Calculated properties

Within GFN1-xTB (tight binding), Sn₂GeSi (Pmm2) (at p = 2 GPa) is found to have a volume per atom of 26.9 Å^3/atom. Within HSE12s, AuZn2 (C2/m) is found to have an electronic density of states near the Fermi level (within about 0.4 eV) of 0.216 states/eV per atom. MAX-phase niobium germanium carbide was studied in DFT (LDA), where its electronic density of states near the Fermi level (within about 0.2 eV) equals 0.368 states/eV per atom. Within MACE-MPA-0 (machine-learned potential), Fe₂AlSi (P4/mmm) is found to have a formation energy from the elements of -0.45 eV per atom. Experiment gives unstrained SnS2 (CdI2 type, P-3m1) a smallest direct gap of 2.88 eV (single crystal, forbidden direct transitions, optical absorption). Within HSE06+D3(BJ), 2H-tin disulfide (P3̄m1) (+1.5% shear, axes [112̄0] and [11̄00]) is found to have a computed lowest direct bandgap of 2.765 eV. In4GaAs3Sb2 (R3m) was studied in PET-OMat-S (machine-learned potential), where its lowest optical-branch frequency at the BZ center (negative for an imaginary mode) equals 25.61 cm⁻¹. ZrSSe (P3̄m1) was studied in rVV10, where its volume per atom equals 24.5 Å^3/atom. SbInF₆ (R3̄) was studied in DFT-r2SCAN (remark: without LO-TO splitting), where its maximum zone-center phonon frequency (no LO-TO splitting) equals 540 cm⁻¹. MgLaGe2 (P4/mmm) was studied in DFT-HSE06, where its lowest optical-branch frequency at the BZ center (negative for an imaginary mode) equals 54.29 cm⁻¹. Within DFT-PBEsol, La₂Ni₂AsP (P6̄m2) is found to have an elastic stiffness coefficient c33 of 149.3 GPa, an elastic stiffness coefficient c44 of 53.21 GPa, a directionally averaged bare plasma frequency of 2.555 eV, a Drude plasma frequency for light polarized in the basal plane of 2.930 eV, a c-axis Drude plasma frequency of 1.551 eV and an orientation-averaged ρλ product of 29.44 10⁻¹⁶ Ω m². Within r2SCAN+SOC, BaPtZn2Si (I4mm) (on the lattice of BaPtZn2Ge) is found to have an electronic density of states near the Fermi level (within about 0.2 eV) of 0.377 states/eV per atom. Within DFT-HSE06, Ca₂Cu₂Ge₂C (C2/m) is found to have a formation energy from the elements of -0.01 eV per atom. Within PET-OMat-S (machine-learned potential), HfTiMoAg (P4mm) is found to have an elastic stiffness coefficient c44 of 40.16 GPa, a Poisson's ratio from the Hill-averaged bulk and shear moduli of 0.351, a longitudinal acoustic velocity (polycrystalline average) of 4.211 km/s, a polycrystalline shear wave velocity of 2.019 km/s and a θD^el of 257.9 K. Within DFT-r2SCAN, LuCr₂Si₂ (I4/mmm) is found to have a volume per atom of 16.3 Å^3/atom. InGa₄N₂As₃ (R3m) was studied in DFT-PBEsol, where its formation energy from the elements equals 0.00 eV per atom. Within PET-OMAD-S (machine-learned potential), Ti₃MgC (Pm3̄m) is found to have a K0 of 138 GPa. Within MACE-MPA-0 (machine-learned potential), CsNaMoCl6 (P312) (+2.4% biaxial strain in the (0001) plane) is found to have a lowest optical-branch frequency at the BZ center (negative for an imaginary mode) of 26.63 cm⁻¹. Within optB88-vdW, PbZn3S4 (P-43m) is found to have a volume per atom of 23.9 Å^3/atom. W2MoS6 (Cm) (+1.2% biaxial strain in the (001) plane) was studied in PET-OMat-S+D3(BJ) (machine-learned potential), where its lowest optical-branch frequency at the BZ center (negative for an imaginary mode) equals 109.6 cm⁻¹. AlB4As5 (R3m) was studied in DFT-PBEsol, where its electronic density of states near the Fermi level (within about 0.2 eV) equals 0.102 states/eV per atom, its Voigt–Reuss–Hill shear modulus equals 73.53 GPa, its polycrystalline Young's modulus (Hill) equals 181.6 GPa, its elastic stiffness coefficient c11 equals 220.6 GPa, its elastic stiffness coefficient c12 equals 40.40 GPa and its elastic stiffness coefficient c13 equals 58.72 GPa. Pd₂AgZn (Fm3̄m) was studied in HISS, where its computed energy gap equals 0.00 eV. Measurements on unstrained AgInS2 (I-42d) find a volume of 24.16 Å³/atom (diffraction). chalcopyrite AgInS2 (I-42d) (+1% uniaxial strain along [100]) was studied in HISS, where its volume per atom equals 24.5 Å^3/atom. Cd4ZnS2Se3 (Imm2) was studied in DFT-HSE06, where its computed lowest direct bandgap equals 1.776 eV. Within DFT-r2SCAN, CuIn₂ (Fm3̄m) is found to have an electronic density of states near the Fermi level (within about 0.2 eV) of 0.324 states/eV per atom and a ⟨vF⟩ of 13.11 10⁵ m/s.